DFT results

FeGa4Al (space group I4/mcm), Cd substituting for Al, 1 in 4 | PBEsol | lattice parameter a: 6.203 Å | c: 9.732 Å | average distance from the dopant site to its 2 nearest neighbors: 2.557 Å | atomic volume change ΔΩ/Ω_0: 2.263 %
ThIn2PbTe4 (space group P2/m), iodine dopant on a tellurium site (I_Te) (next to 3 In, 2 Pb and 1 Th), 1 in every 16 substituted | r2SCAN | lattice parameter a: 8.004 Å | length of lattice vector b: 4.540 Å | c: 8.419 Å | average distance from the dopant site to its 6 nearest neighbors: 3.513 Å | atomic volume change ΔΩ/Ω_0: 0.465 %
Li2ScRhO4 (space group P2/m), cobalt dopant on a lithium site (Co_Li) (site 2 of 2), 1 in every 8 substituted | PBEsol | lattice parameter a: 4.966 Å | length of lattice vector b: 3.096 Å | c: 5.244 Å | average distance from the dopant site to its 6 nearest neighbors: 2.140 Å | atomic volume change ΔΩ/Ω_0: 0.663 %
lithium niobate-type zinc metagermanate, silver dopant on a germanium site (Ag_Ge), 1 in every 8 substituted | r2SCAN | lattice parameter a: 5.059 Å | c: 13.23 Å | average distance from the dopant site to its 6 nearest neighbors: 2.082 Å | atomic volume change ΔΩ/Ω_0: 2.607 %
TiNi5As (space group P4/mmm) | r2SCAN | lattice parameter a: 3.617 Å | c: 6.541 Å
pyrite-type SiN2, cadmium dopant on a silicon site (Cd_Si), 25% Cd doping | PBEsol | lattice parameter a: 4.616 Å | average distance from the dopant site to its 6 nearest neighbors: 2.144 Å | atomic volume change ΔΩ/Ω_0: 12.26 %
ordered Sn0.4Ge0.6 (space group C2/m), indium dopant on a germanium site (In_Ge) (site 2 of 3), 1 in every 18 substituted | PBEsol | lattice parameter a: 7.391 Å | length of lattice vector b: 4.268 Å | c: 17.79 Å | average distance from the dopant site to its 4 nearest neighbors: 2.651 Å | atomic volume change ΔΩ/Ω_0: 1.001 %
ordered In0.75Al0.25As0.75Sb0.25 (space group Pmm2), phosphorus dopant on an antimony site (P_Sb), 1 in every 4 substituted | r2SCAN | lattice parameter a: 4.298 Å | length of lattice vector b: 8.564 Å | c: 6.082 Å | average distance from the dopant site to its 4 nearest neighbors: 2.507 Å | atomic volume change ΔΩ/Ω_0: -2.146 %
HfTaSe4 (space group P-1) | r2SCAN+rVV10 | lattice parameter a: 3.606 Å | length of lattice vector b: 6.273 Å | c: 7.209 Å | ρ_calc: 7.931 g/cm^3 | average nearest-neighbor distance: 2.613 Å | Hf–neighbour distance averaged over the 6 closest atoms: 2.651 Å
tetragonal strontium hafnium oxide, silver dopant on a hafnium site (Ag_Hf), 1 in every 6 substituted | r2SCAN | lattice parameter a: 5.741 Å | c: 8.203 Å | average distance from the dopant site to its 6 nearest neighbors: 2.077 Å | atomic volume change ΔΩ/Ω_0: -0.499 %
HgZn2Te3 (space group Cm) | r2SCAN | lattice parameter a: 7.677 Å | length of lattice vector b: 13.26 Å | c: 4.417 Å
Y5Zr3N8 (space group R-3m), hafnium dopant on a zirconium site (Hf_Zr), 1 in every 6 substituted | r2SCAN | lattice parameter a: 6.712 Å | c: 16.54 Å | average distance from the dopant site to its 6 nearest neighbors: 2.289 Å | atomic volume change ΔΩ/Ω_0: -0.259 %
CrPd14Ag (space group P4/mmm), In substituting for Pd (site 1 of 5), 1 in 28 | r2SCAN | lattice parameter a: 5.570 Å | c: 7.809 Å | average distance from the dopant site to its 12 nearest neighbors: 2.782 Å | atomic volume change ΔΩ/Ω_0: 0.847 %
ordered Mg0.25Cd0.75S (space group P-4m2), chlorine dopant on a sulfur site (Cl_S) (next to 2 Cd and 2 Mg), 1 in every 16 substituted | r2SCAN | lattice parameter a: 4.153 Å | c: 11.68 Å | average distance from the dopant site to its 4 nearest neighbors: 2.719 Å | atomic volume change ΔΩ/Ω_0: 1.903 %
lithium monoarsenide (space group P21/c) | PBEsol | lattice parameter a: 5.754 Å | length of lattice vector b: 5.245 Å | c: 10.58 Å | ρ_calc: 3.848 g/cm^3 | average nearest-neighbor distance: 2.563 Å | interaxial angle β in the conventional cell: 117.7 degrees [observed: a = 5.79, b = 5.24, c = 10.7 Å (on the paper's own axes), density 3.77 g/cm³ (monoclinic, X-ray)]
AsP3 (space group R3), antimony dopant on an arsenic site (Sb_As), 1 in every 18 substituted | r2SCAN | lattice parameter a: 7.946 Å | c: 4.560 Å | average distance from the dopant site to its 3 nearest neighbors: 2.574 Å | atomic volume change ΔΩ/Ω_0: 0.668 %
ordered Sn0.25Si0.25Ge0.5 (space group Pmc21) | r2SCAN | lattice parameter a: 4.095 Å | length of lattice vector b: 7.117 Å | c: 6.778 Å | ρ_calc: 4.910 g/cm^3 | average nearest-neighbor distance: 2.460 Å | d_min (non-H atoms only): 2.395 Å
ordered Cs0.2Rb0.8F (space group C2/m) | HSE06 | lattice parameter a: 13.53 Å | length of lattice vector b: 4.075 Å | c: 10.00 Å | ρ_calc: 3.945 g/cm^3 | average nearest-neighbor distance: 2.828 Å | interaxial angle β in the conventional cell: 119.5 degrees
ordered In0.75Ga0.25P0.5Sb0.5 (space group Pm), cadmium dopant on an indium site (Cd_In) (site 1 of 3), 1 in every 12 substituted | r2SCAN | lattice parameter a: 7.439 Å | length of lattice vector b: 4.284 Å | c: 7.614 Å | average distance from the dopant site to its 4 nearest neighbors: 2.675 Å | atomic volume change ΔΩ/Ω_0: -0.784 %
MgAu2Sn (space group P4/mmm) | r2SCAN | lattice parameter a: 3.578 Å | c: 6.082 Å
AgCuGa2Se2Te2 (space group C2) | r2SCAN | lattice parameter a: 8.430 Å | length of lattice vector b: 11.62 Å | c: 5.944 Å
gallium sesquiselenide (space group I41md), chlorine dopant on a selenium site (Cl_Se) (3-fold site), 1 in every 24 substituted | r2SCAN | lattice parameter a: 7.139 Å | c: 11.07 Å | average distance from the dopant site to its 3 nearest neighbors: 2.560 Å | atomic volume change ΔΩ/Ω_0: 0.187 %
ZrMoS4 (space group P-3m1), bromine dopant on a sulfur site (Br_S) (site 4 of 4), 1 in every 32 substituted | r2SCAN+rVV10 | lattice parameter a: 3.377 Å | c: 24.75 Å | average distance from the dopant site to its 3 nearest neighbors: 2.641 Å | atomic volume change ΔΩ/Ω_0: 0.658 %
PdNb2S6 (space group C2/m) | r2SCAN+rVV10 | lattice parameter a: 11.89 Å | length of lattice vector b: 3.278 Å | c: 9.973 Å
Ti4InBiN2 (space group P-6m2) | r2SCAN | lattice parameter a: 3.212 Å | c: 13.44 Å
Zr2PbO2 (space group I4/mmm), hafnium dopant on a zirconium site (Hf_Zr), 25% Hf doping | r2SCAN | lattice parameter a: 3.685 Å | c: 11.96 Å | atomic volume change ΔΩ/Ω_0: -0.449 %
Hf4NbC4N (space group R-3m), zirconium dopant on a hafnium site (Zr_Hf) (next to 6 C), 1 in every 16 substituted | r2SCAN | lattice parameter a: 3.249 Å | c: 39.67 Å | average distance from the dopant site to its 6 nearest neighbors: 2.332 Å | atomic volume change ΔΩ/Ω_0: 0.237 %
Mg2Ag4Ga2OF13 (space group Pm), intermediate defect pair | r2SCAN | lattice parameter a: 7.566 Å | length of lattice vector b: 7.232 Å | c: 10.13 Å | d_min(O–O): 2.878 Å
stannite-type Cu2HgSnTe4, cobalt dopant on a mercury site (Co_Hg), 1 in every 4 substituted | r2SCAN | lattice parameter a: 6.240 Å | c: 12.22 Å | average distance from the dopant site to its 4 nearest neighbors: 2.610 Å | atomic volume change ΔΩ/Ω_0: -2.197 %
double perovskite MgLa2GeO6, antimony dopant on a germanium site (Sb_Ge), 1 in every 7 substituted | r2SCAN | lattice parameter a: 5.566 Å | c: 13.40 Å | average distance from the dopant site to its 6 nearest neighbors: 2.073 Å | atomic volume change ΔΩ/Ω_0: 2.150 %
ordered In0.5Ga0.5P (space group P1) | r2SCAN | lattice parameter a: 4.000 Å | length of lattice vector b: 6.934 Å | c: 6.973 Å
Ta3S5 (space group P1), chlorine dopant on a sulfur site (Cl_S) (site 10 of 10), 5% Cl doping | r2SCAN | lattice parameter a: 5.791 Å | length of lattice vector b: 7.163 Å | c: 7.902 Å | average distance from the dopant site to its 3 nearest neighbors: 2.543 Å | atomic volume change ΔΩ/Ω_0: 0.206 %